First-principles data

According to PBE, V$_2$Fe$_{21}$P$_6$ (Fm$\bar{3}$m) has a unit-cell edge length a of 11.03 Å.
At the PBE level, InSb-I shows a unit-cell edge length a of 6.636 Å, a calculated density of 5.377 g/cm³, a mean nearest-neighbor separation of 2.873 Å, a distance from indium to the closest atom in its first coordination shell of 2.873 Å and a d$_{max}$ from In to its first coordination shell of 2.873 Å. Experimentally, it has a = 6.479 Å (sphalerite, 298 K) and a density of 5.789 g/cm³ (zinc blende).
At the PBE level, Ta3VO10 (Amm2) (+1.5% biaxial strain in the (100) plane) shows a unit-cell edge length a of 7.068 Å, a b lattice parameter of 7.214 Å, a lattice parameter c of 9.487 Å, a calculated density of 5.175 g/cm³, a mean nearest-neighbor separation of 1.836 Å and a distance from vanadium to the closest atom in its first coordination shell of 1.735 Å.
According to PBE+U, K$_2$LiCr$_3$F$_{12}$ (R$\bar{3}$m) has a unit-cell edge length a of 7.348 Å and a lattice parameter c of 17.78 Å.
According to PBE+D3(BJ), Nb2S2TeSe (R3m) (-0.75% biaxial strain in the (0001) plane) has a unit-cell edge length a of 3.397 Å, a lattice parameter c of 73.82 Å, a calculated density of 6.165 g/cm³, a mean nearest-neighbor separation of 2.532 Å, a distance from selenium to the closest atom in its first coordination shell of 2.607 Å and a d$_{max}$ from Se to its first coordination shell of 2.609 Å.
According to PBEsol, half-Heusler YPtBi has a unit-cell edge length a of 6.649 Å, a calculated density of 11.14 g/cm³ and a mean nearest-neighbor separation of 2.879 Å. Measurements on it find a = 6.65 Å (half-Heusler, powder X-ray diffraction).
At the PBE+D3(BJ) level, Ga$_3$SeS$_2$ (C2/m) (biaxially strained by +1.6% in the (010) plane) shows a unit-cell edge length a of 19.30 Å, a b lattice parameter of 3.644 Å, a lattice parameter c of 8.197 Å, a calculated density of 4.200 g/cm³, a mean nearest-neighbor separation of 2.377 Å and a distance from sulfur to the closest atom in its first coordination shell of 2.357 Å.
According to PBEsol, BaMn$_2$Sb$_2$ (I4/mmm) (+1.2% uniaxial deformation along [110]) (remark: not the ground state) has a unit-cell edge length a of 4.466 Å, a lattice parameter c of 12.43 Å, a calculated density of 6.575 g/cm³, a mean nearest-neighbor separation of 2.831 Å, a distance from manganese to the closest atom in its first coordination shell of 2.649 Å and a d$_{max}$ from Mn to its first coordination shell of 2.649 Å. Measurements on unstrained BaMn2Sb2 (I4/mmm) find a = 4.39, c = 14.28 Å (single crystal, 6 K, single-crystal neutron diffraction).